DFT results

r2SCANh gives C15 Rh₂Lu a cell volume per atom of 16.9 Å³/atom. In the lab, it shows a volume of 16.99 Å³/atom (diffraction). BEEF-vdW predicts that cubic Na₂Te in Fm3̄m has an E_form of -0.96 eV per atom. When Na2Te (Fm-3m) is measured, the formation enthalpy is -84 kcal/mol (298 K). PBE0 predicts that sillenite-type Bi₁₂GeO₂₀ has an E_form of -1.21 eV per atom. vdW-DF3-opt2 predicts that chalcopyrite InCuS₂ in I4̄2d (remark: without LO-TO splitting) has a highest Γ-point phonon frequency of 310 cm^-1. In experiments on it, the highest zone-centre phonon is 328 cm⁻¹ (infrared spectroscopy). DD-RSH-CAM with r2SCAN's spin-orbit coupling predicts that tetragonal PdCs₂Se₈ in I4₁/acd (cell and ions relaxed in r2SCAN+rVV10) has a calculated band gap of 2.59 eV. r2SCANh gives cubic PrH₂ in Fm3̄m an E_form of -0.75 eV per atom. Experimentally, it has a formation enthalpy of -200 kJ/mol, or -0.691 eV/atom (single crystal, 298 K). AM05 predicts that monoclinic Bi₂O₃ has a cell parameter a of 5.858 angstrom, a lattice constant b of 8.211 angstrom, a c of 7.468 angstrom and a beta of 112.52 degrees. In experiments on it, a = 5.849, b = 8.166, c = 7.51 Å (monoclinic alpha, P21/c setting, on the paper's own axes). revPBE+D3 predicts that hexagonal Ni₃Ce₇ in P6₃mc (remark: it relaxed far from the starting structure) has a spin magnetic moment of Ce of 0.00 μ_B.